First-principles data

Co2 Ni1 Si6 (space group I4/mmm) by SevenNet-l3i5 (machine-learned potential) -> mean atomic volume 12.9 Å³/atom
B1 Si2 Ti6 (space group P-62m) by DFT-PBE -> mean atomic volume 14.7 Å³/atom [expt.: volume = 14.86 Å³/atom (diffraction)]
Hg3ZnSe2TeS (space group Pm) by Stillinger-Weber (force field) -> mean atomic volume 27.1 Å³/atom
cobalt (space group Cmcm) by DFT-PBE -> mean atomic volume 10.8 Å³/atom [expt.: Co (Fm-3m): volume = 11.13 Å³/atom (291 K, diffraction)]
zirconium cobalt hydride (space group Cmcm) by MACE-MPA-0 (machine-learned potential) -> mean atomic volume 7.8 Å³/atom
chromium tantalate (space group Cmmm) by DFT-PBEsol -> mean atomic volume 10.7 Å³/atom
ordered Zn0.25Cd0.75S (space group P-43m) by MACE-MPA-0 (machine-learned potential) -> mean atomic volume 24.6 Å³/atom
ordered Si0.5Ge2.5N4 (space group R-3m) by DFT-PBE -> mean atomic volume 9.9 Å³/atom